First-principles data

DFT-PBEsol run on monoclinic Au₃CuSn₄ (C2/m), (001) in-plane biaxial strain of +1% finished: near-Fermi-level density of states (DOS, window half-width ≈ 0.2 eV) = 0.331 states/eV per atom, strain energy = 1.435 meV/atom, average in-plane normal stress (+ tensile, − compressive) = 1.174 GPa
rev-vdW-DF2 run on tetragonal SnGeO₂ (I4mm) finished: energy relative to the P4/nmm ordering = -0.011 meV/atom
DFT-PBE run on tetragonal Mn₂RhGa (P4/mmm) finished: near-Fermi-level density of states (DOS, window half-width ≈ 0.2 eV) = 0.602 states/eV per atom, mean Fermi speed = 3.494 10⁵ m/s, spin polarization near EF = -23.58 %, maximum local spin moment = 3.350 μB
DFT-PBEsol run on cubic PbTiO3 (Pm-3m) finished: V/N = 12.1 Å^3/atom [experiment: PbTiO3 (P4mm): volume 12.62 Å³/atom (298 K, diffraction)]